Simulation summary

[GGA-PBEsol] SnSi2 in C2/m, monoclinic, +2% uniaxial strain along [001]: density of electronic states g(E) within roughly 0.4 eV on either side of the Fermi level = 0.173 states/eV per atom, energy difference ΔE with respect to the unstrained lattice = 2.808 meV/atom, σ (uniaxial, tension positive) = 1.734 GPa
[GGA-PBEsol] Ti2TaVGe2Si6 in C2: density of electronic states g(E) within roughly 0.4 eV on either side of the Fermi level = 0.327 states/eV per atom
[GGA-PBEsol] Be2Cr in P63/mmc, -0.8% biaxial strain in the (10-10) plane (remark: doubtful): density of electronic states g(E) within roughly 0.4 eV on either side of the Fermi level = 0.375 states/eV per atom
[r²SCAN+rVV10] Hf4SSe5Te2 in Pm: density of electronic states g(E) within roughly 0.4 eV on either side of the Fermi level = 0.290 states/eV per atom
[revTPSS] Al4HfTiC5 in R3m, rhombohedral: density of electronic states g(E) within roughly 0.4 eV on either side of the Fermi level = 0.168 states/eV per atom
[SCAN] W2Mn3Si in P6_3/mmc, hexagonal: density of electronic states g(E) within roughly 0.4 eV on either side of the Fermi level = 0.713 states/eV per atom, spin polarisation of the electronic states near the Fermi level = 44.54 %, largest atomic spin magnetic moment = 1.706 Bohr magnetons
[GGA-PBEsol] Bi3InGa2N6 in P3m1, trigonal: density of electronic states g(E) within roughly 0.4 eV on either side of the Fermi level = 0.239 states/eV per atom
[GGA-PBEsol] VHfTaC3 in P-3m1, P-3m1 order with 33% unlike pairs: density of electronic states g(E) within roughly 0.4 eV on either side of the Fermi level = 0.343 states/eV per atom
[r²SCAN] ordered ScTe0.5Se0.5 in P3m1, trigonal, -2.25% uniaxial strain along [1-100]: density of electronic states g(E) within roughly 0.4 eV on either side of the Fermi level = 0.543 states/eV per atom
[DFT-LDA] Sc7Cl10 (heptascandium decachloride) in C2/m, monoclinic, -1.5% biaxial strain in the (001) plane: density of electronic states g(E) within roughly 0.4 eV on either side of the Fermi level = 0.589 states/eV per atom
[GGA-PBE] Ti4Nb4Si5Ge3 in Pm, monoclinic, -0.75% uniaxial strain along [100]: density of electronic states g(E) within roughly 0.4 eV on either side of the Fermi level = 0.547 states/eV per atom
[GGA-PBEsol] Sc2TaNbRu4Si4 in Pm, +2.25% shear strain between [001] and [100]: density of electronic states g(E) within roughly 0.4 eV on either side of the Fermi level = 0.576 states/eV per atom
[PBE+D3(BJ)] simple cubic tin: density of electronic states g(E) within roughly 0.4 eV on either side of the Fermi level = 0.555 states/eV per atom
[DFT-LDA] Co4NiSi10 in R-3m: density of electronic states g(E) within roughly 0.4 eV on either side of the Fermi level = 0.298 states/eV per atom
[PBE+D2] Y2Zn17 in R-3m, rhombohedral: density of electronic states g(E) within roughly 0.4 eV on either side of the Fermi level = 0.231 states/eV per atom
[LAK] WNbO4 in P21/c: density of electronic states g(E) within roughly 0.4 eV on either side of the Fermi level = 0.416 states/eV per atom
[DFT-LDA] AuMnSb in I-4m2, tetragonal: density of electronic states g(E) within roughly 0.4 eV on either side of the Fermi level = 0.334 states/eV per atom, largest atomic spin magnetic moment = 3.928 Bohr magnetons [lab value: AuMnSb (F-43m): ordered moment 4.2 μB (for Mn)]
[vdW-DF-cx] β-NiZn in Pm-3m, cubic (remark: doubtful: the average over energy may be far from the value at the Fermi level itself, and can even change the other way): density of electronic states g(E) within roughly 0.4 eV on either side of the Fermi level = 0.469 states/eV per atom
[WC] Fe2GaO4 in Imma, orthorhombic, -0.5% biaxial strain in the (100) plane (remark: doubtful): density of electronic states g(E) within roughly 0.4 eV on either side of the Fermi level = 0.523 states/eV per atom, spin polarisation of the electronic states near the Fermi level = 7.26 %
[GGA-PBEsol] TiNi3Al8 in C222, orthorhombic: density of electronic states g(E) within roughly 0.4 eV on either side of the Fermi level = 0.537 states/eV per atom
[r²SCAN] SnGeGaSb3Se8 in Pm: density of electronic states g(E) within roughly 0.4 eV on either side of the Fermi level = 0.253 states/eV per atom
[DFT-LDA] WReS4 in P2_1/m, monoclinic, at 1 GPa: density of electronic states g(E) within roughly 0.4 eV on either side of the Fermi level = 0.335 states/eV per atom
[LAK] PtHgIn in P3m1, trigonal, P3m1 order with 67% unlike pairs: density of electronic states g(E) within roughly 0.4 eV on either side of the Fermi level = 0.359 states/eV per atom
[DFT-LDA] RuPtCo4Si6 in I-42m, tetragonal: density of electronic states g(E) within roughly 0.4 eV on either side of the Fermi level = 0.648 states/eV per atom
[DFT-LDA] W3NbGeSi7 in I4mm, tetragonal: density of electronic states g(E) within roughly 0.4 eV on either side of the Fermi level = 0.243 states/eV per atom
[PBE+D3(BJ)] Ga2AlB3P6 in P3m1, trigonal: density of electronic states g(E) within roughly 0.4 eV on either side of the Fermi level = 0.267 states/eV per atom
[GGA-PBEsol] Pb2Cd3ZnSe6 in P4/mmm, tetragonal: density of electronic states g(E) within roughly 0.4 eV on either side of the Fermi level = 0.201 states/eV per atom
[LAK] V2Al5 in P4/mbm, +1% biaxial strain in the (001) plane: density of electronic states g(E) within roughly 0.4 eV on either side of the Fermi level = 0.522 states/eV per atom
[WC] HfZr3Ru2N6 in P-3m1, trigonal: density of electronic states g(E) within roughly 0.4 eV on either side of the Fermi level = 0.476 states/eV per atom
[optB88-vdW] TaNbSi4 in P2, +3.38% shear strain between [001] and [100]: density of electronic states g(E) within roughly 0.4 eV on either side of the Fermi level = 0.298 states/eV per atom
[AM05] La3Pt3As4 in I-43d, cubic: density of electronic states g(E) within roughly 0.4 eV on either side of the Fermi level = 0.811 states/eV per atom
[vdW-DF-cx] HfSnS4 in C2/m: density of electronic states g(E) within roughly 0.4 eV on either side of the Fermi level = 0.104 states/eV per atom